Simulation summary

tetragonal ZnPr2Si (P4/mmm) was studied in r²SCAN, where its net magnetic moment equals 1.26 μB per atom. Within GGA-PBEsol, WPt5 (P4/mmm) (at 4 GPa) is found to have a density of states within about 0.2 eV of the Fermi level of 1.175 states/eV per atom. orthorhombic MnCdOS (Pmmn) (parallel spin configuration) was studied in DFT-LDA, where its largest spin moment on one atom equals 3.019 μB. Within r²SCAN, tetragonal GaPtMg (I4mm) is found to have a volume of 15.7 Å³ per atom. rhombohedral ScHI2 (R3m) (+1.5% [1-100]/[0001] shear strain) was studied in HSE03 (remark: doubtful), where its mean electron effective mass equals 0.99 electron masses. orthorhombic IrCoLa (Imma) (under 5 GPa pressure) was studied in DFT-LDA, where its density of states within about 0.2 eV of the Fermi level equals 0.994 states/eV per atom. Within rev-vdW-DF2, trigonal MoWAs2Br2 (P3m1) (-2% biaxial strain parallel to (0001)) is found to have a volume of 19.8 Å³ per atom. tetragonal Rh2MoTa (P4/mmm) (under 2.5 GPa pressure) was studied in SevenNet-l3i5 (machine-learned potential), where its volume equals 15.3 Å³ per atom. hexagonal SnIn2C (P63/mmc) was studied in BEEF-vdW, where its volume equals 21.0 Å³ per atom. Within r²SCAN, MgZn3Te4 (P-4m2) is found to have a hole mass (harmonic mean over directions) of 0.284 m_e. Within PET-OMat-S (machine-learned potential), trigonal VTaHf5C3 (P3m1) (under 3 GPa pressure) is found to have a volume of 15.8 Å³ per atom. Within DFT-LDA, D03 Fe3Ge (in the ferromagnetic phase) is found to have a density of states within about 0.2 eV of the Fermi level of 0.795 states/eV per atom, a mean Fermi velocity of 2.691 10⁵ m/s, a spin polarisation near the Fermi level of -22.07 % and a largest spin moment on one atom of 2.547 μB. In the lab, Fe3Ge (Pm-3m) shows an ordered moment of 2.2 μB (for Fe, magnetization and Mossbauer spectroscopy).